First-principles data

With MACE-MPA-0 (machine-learned potential), we obtain for rhombohedral In₄CdAs₄Se [R3m] a B_0 of 50 GPa.
Calculations on fcc Ir [Fm-3m] with vdW-DF2 yield a B_0 of 245 GPa. In the lab, Ir (Fm-3m) shows a bulk modulus of 341 GPa (fcc, powder, 300 K, XRD in diamond-anvil cell).